Computed values

Q: What does PBEsol give for Al₂Pt (I4/mcm)?
A: The volume is 16.0 Å³ per atom.
In experiments on Al2Pt (Fm-3m), the volume is 17.20 Å³/atom (diffraction).

Q: What does SOGGA11 give for CaAuSb (Amm2)?
A: The volume is 27.6 Å³ per atom.
Measurements on CaAuSb (P63/mmc) find a volume of 23.85 Å³/atom (diffraction).

Task: estimate the SevenNet-l3i5 (machine-learned potential) result for Ti₅TaIr₂ (P4̄m2).
Answer: volume 16.1 Å³ per atom

Task: estimate the HISS result for SrPtO₃ (Imma).
Answer: volume 12.1 Å³ per atom

Task: estimate the PET-MAD-S 1.6 (machine-learned potential) result for CdS (P42/mnm).
Answer: volume 26.5 Å³ per atom
As measured, CdS (F-43m) has a volume of 24.81 Å³/atom (diffraction).

Q: What does PET-OMAD-S (machine-learned potential) give for Mg₂CdO₃ (I4/mmm)?
A: The volume is 10.9 Å³ per atom.

Task: estimate the PBEsol result for Al₃GaTe₆ (P1).
Answer: volume 31.1 Å³ per atom

Q: What does PBEsol give for Ba2SrAl2MoO9 (P-3m1)?
A: The volume is 11.9 Å³ per atom.

Q: What does SevenNet-0 (machine-learned potential) give for BaZn₂GeSi (I4mm)?
A: The volume is 21.7 Å³ per atom.

Task: estimate the MACE-MPA-0 (machine-learned potential) result for Zr2VTiSi4 (Pm).
Answer: volume 15.9 Å³ per atom

Task: estimate the EAM (force field) result for Pt₄Au (R3̄m).
Answer: volume 15.5 Å³ per atom

Q: What does PET-MAD-S 1.6 (machine-learned potential) give for NaHF (C2/m)?
A: The volume is 12.5 Å³ per atom.

Task: estimate the PBEsol result for In₄N₃As (P3m1).
Answer: volume 18.1 Å³ per atom

Task: estimate the MACE-MPA-0 (machine-learned potential) result for super-Cmcm InSb (+1.2% uniaxial strain along [001]) (remark: doubtful: it relaxed to a cell whose proportions differ from the given one's by over 8%).
Answer: volume 29.6 Å³ per atom
In the lab, unstrained InSb (F-43m) shows a volume of 33.98 Å³/atom (diffraction).

Q: What does r2SCAN give for CsClF₆ (R3̄m) (remark: doubtful: two programs disagree under PBEsol)?
A: The volume is 17.9 Å³ per atom.

Task: estimate the PBEsol result for Hf₂Pt₂GeSn (R3m).
Answer: volume 20.0 Å³ per atom

Q: What does PET-MAD-S 1.6+D3(BJ) (machine-learned potential) give for O3-NaCoO₂ (R3̄m) (+1% biaxial strain in the (0001) plane)?
A: The volume is 9.3 Å³ per atom.

Q: What does r2SCAN+rVV10 give for WPtS₂Se₂ (C2/m)?
A: The volume is 20.3 Å³ per atom.

Q: What does HSE06 give for AgSn₄ (Ccce)?
A: The volume is 25.6 Å³ per atom.

Task: estimate the r2SCAN result for Cd2Sn2As2BiSb (C2).
Answer: volume 32.2 Å³ per atom

Task: estimate the PBEsol result for CaF₂ (Fm3̄m) (-1.5% uniaxial strain along [110]).
Answer: volume 13.2 Å³ per atom
Experiment gives unstrained CaF2 (Fm-3m) a volume of 13.59 Å³/atom (diffraction).

Q: What does PBEsol give for CsRbCaBrI₃ (Imm2)?
A: The volume is 45.1 Å³ per atom.

Task: estimate the PET-OMat-S+D3(BJ) (machine-learned potential) result for Li₂AcBSe₂S₂ (Fmm2).
Answer: volume 19.2 Å³ per atom

Task: estimate the WC result for Zr₄AuIn₃ (P4/mmm).
Answer: volume 20.8 Å³ per atom